First-principles data

- alpha-BeCl2 (Ibam): HSE06+D3 a-axis lattice constant 5.161 angstrom, lattice parameter b 9.727 angstrom, c 5.174 angstrom; vs measured: a = 5.285, b = 9.807, c = 5.227 Å (diffraction, on the paper's own axes)
- FeGa3 (P42/mnm): PBE0 a-axis lattice constant 6.184 angstrom, c 6.455 angstrom; vs measured: a = 6.263, c = 6.555 Å (tetragonal FeGa3 type, powder, X-ray diffraction)
- LiNb3O8 (P21/c): HSE06 hybrid DFT a-axis lattice constant 7.485 angstrom, lattice parameter b 5.016 angstrom, c 15.319 angstrom, β angle 107.23 deg; vs measured: a = 7.459, b = 5.034, c = 15.27 Å (crystal structure determination, on the paper's own axes)
- Ca5FO12P3 (P63/m): BLYP a-axis lattice constant 9.616 angstrom, c 6.932 angstrom; vs measured: a = 9.391, c = 6.878 Å (fluorapatite, single crystal, natural Durango crystal, minor Na, rare-earth, Cl)